First-principles data

Calculations on MoNi₂Al (Fm3̄m, #225) with DFT-PBE yield a compression modulus of 197 GPa.

Calculations on Cu₄In₃Sn (Pmm2, #25) with PET-OMat-S (machine-learned potential) yield a compression modulus of 68 GPa.

With PET-OMat-S+D3(BJ) (machine-learned potential), we obtain for MgAlSe₂I (P2/m, #10) a compression modulus of 36 GPa.

Calculations on IrNi₃Si₈ (Cmmm, #65) with MACE-MPA-0 (machine-learned potential) yield a compression modulus of 163 GPa.

Calculations on Te (Pm3̄m, #221) with PBE+D3(BJ) yield a compression modulus of 57 GPa. Measurements on Te (trigonal, P3121) find a bulk modulus of 22 GPa.

With PET-OMat-S (machine-learned potential), we obtain for GaB₂AsSb₂ (P3m1, #156) a compression modulus of 74 GPa.

Calculations on β-Mg₃As₂ with DFT (r2SCAN) yield a compression modulus of 59 GPa.

With PET-MAD-S 1.6 (machine-learned potential), we obtain for InAl₂BAs₄ (R3m, #160) a compression modulus of 71 GPa.

With MACE-MPA-0 (machine-learned potential), we obtain for Pb3HfTi2O9 (Pmm2) a compression modulus of 70 GPa.

Calculations on CrTiCN (Pmmm, #47) with PET-OMat-S (machine-learned potential) yield a compression modulus of 208 GPa.

With PET-OMat-S (machine-learned potential), we obtain for CrFeGe (P-62m) (remark: doubtful: it relaxed to a cell whose proportions differ from the given one's by over 8%) a compression modulus of 115 GPa.

Calculations on CaOsO₂Se (P4/mmm, #123) with SevenNet-0 (machine-learned potential) yield a compression modulus of 128 GPa.

With PBE+D3(BJ), we obtain for In4TeSe2S (P3m1) a compression modulus of 26 GPa.

With SevenNet-0+D3(BJ) (machine-learned potential), we obtain for Li₂AgH₃ (C2/m, #12) a compression modulus of 69 GPa.

With DFT (LDA), we obtain for RbTaO₃ (Amm2, #38) (remark: doubtful: the cell is unstable against strain in DFT) a compression modulus of 192 GPa.

Calculations on Sr₂WReO₆ (Fm3̄m, #225) with SevenNet-l3i5 (machine-learned potential) yield a compression modulus of 169 GPa.

Calculations on PtAg₂ (Fm3̄m, #225) with DFT-PBE (remark: doubtful: differences from other cells or methods may come from unequal k-meshes, smearings or other settings) yield a compression modulus of 92 GPa.

With PET-OMat-S (machine-learned potential), we obtain for Ti₃Mn₃InP (Amm2, #38) a compression modulus of 132 GPa.

Calculations on Ag2Cu3AuSn2 (Pm) with MACE-MPA-0 (machine-learned potential) yield a compression modulus of 83 GPa.

Calculations on YGa₂N₃ (Immm, #71) with PET-OMAD-S (machine-learned potential) yield a compression modulus of 191 GPa.

Calculations on Ga₂Al₃As₄Sb (R3m, #160) with PET-OMat-S (machine-learned potential) yield a compression modulus of 59 GPa.

Calculations on Pb₂SSe (R3̄m, #166) with DFT-PBEsol yield a compression modulus of 57 GPa.

With PET-OMAD-S (machine-learned potential), we obtain for Li₃CaGaTe₄ (P4̄3m, #215) a compression modulus of 33 GPa.

Calculations on Hg5STe4 (R3m) with PET-OMat-S (machine-learned potential) yield a compression modulus of 34 GPa.

Calculations on CoFe (Pm3̄m, #221) with DFT-PBEsol yield a compression modulus of 217 GPa. In the lab, it shows a bulk modulus of 188 GPa (300 K).

With PET-OMat-S (machine-learned potential), we obtain for TaMoN₂ (P6̄m2, #187) a compression modulus of 311 GPa.

Calculations on AgCd₂AlTe₄ (Amm2, #38) with MACE-MPA-0 (machine-learned potential) yield a compression modulus of 35 GPa.

Calculations on ScSi₂NbO₈ (I4̄m2, #119) with MACE-MPA-0 (machine-learned potential) yield a compression modulus of 199 GPa.

Calculations on Ge₃C (P4̄m2, #115) with DFT-PBEsol yield a compression modulus of 106 GPa.

With DFT-PBEsol, we obtain for SnSiC₂ (P3m1, #156) a compression modulus of 170 GPa.

Calculations on L10 PdNi (P4/mmm, #123) with PET-OMat-S (machine-learned potential) yield a compression modulus of 175 GPa.

Calculations on MgCa₂TeO₆ (Fm3̄m, #225) with DFT (r2SCAN) yield a compression modulus of 143 GPa.